Q: What does r2SCAN give for La3Rh2Sn7 (Cmmm, orthorhombic)?
A: The real part ε1 of the complex permittivity for 633 nm light is 0.93 and the imaginary dielectric function ε2(633 nm) is 21.

Q: What does r2SCAN give for HfPSe (Immm)?
A: The wavelength of the reflectance dip is 740 nm and the reflectivity at the dip is 32 %.

Experiment gives BaHoFe2O5 (Pmma) a volume of 12.87 Å³/atom (diffraction).
Q: What does r2SCAN+U give for BaHoFe2O5 (Pmma, orthorhombic)?
A: The mean atomic volume is 13 Å³/atom.

Q: What does r2SCAN+rVV10 give for Y5BiSe5 (C2/m, monoclinic)?
A: The absorptive part of the interband relative permittivity at 3 eV is 4.1 and the absorptive part of the interband relative permittivity at 5 eV is 7.2.

Task: estimate the r2SCAN result for Y3GeOS (P21/m, monoclinic).
Answer: stiffness matrix element C44 37.9 GPa, stiffness matrix element C55 39.2 GPa, stiffness matrix element C66 68.5 GPa, stiffness matrix element C15 -3.1 GPa, stiffness matrix element C25 -5.7 GPa and stiffness matrix element C35 -11.6 GPa

Task: estimate the r2SCAN+rVV10 shifted to the HSE06 gap result for Tl2Cu2SnBr6 (C2/m, monoclinic).
Answer: n (E ∥ c, λ = 589 nm) 2.37, refractive index for 589 nm light polarised parallel to the b-axis 2.37 and index of refraction for 589 nm light polarized perpendicular to the bc-plane 2.51

Q: What does r2SCAN give for Y2Ag2Si3 (Cmcm, orthorhombic)?
A: The bare intraband plasma frequency ħω_p is 2.84 eV, the lowest bare plasma energy over all polarisations is 2.05 eV, the energy of the lowest-lying plasmon is 14.73 eV, the total solar absorptance of an opaque surface is 49 %, the visible light transmission (VLT) through a 10 nm film is 22 % and the width of the hyperbolic frequency range is 0.00 eV.

Q: What does r2SCAN+rVV10 give for LaCe3O4Br4 (Amm2)?
A: The energy above the convex hull is 0.0 meV/atom, the E_coh is 6.13 eV/atom and the crystallographic density Dx is 6.27 g cm⁻³.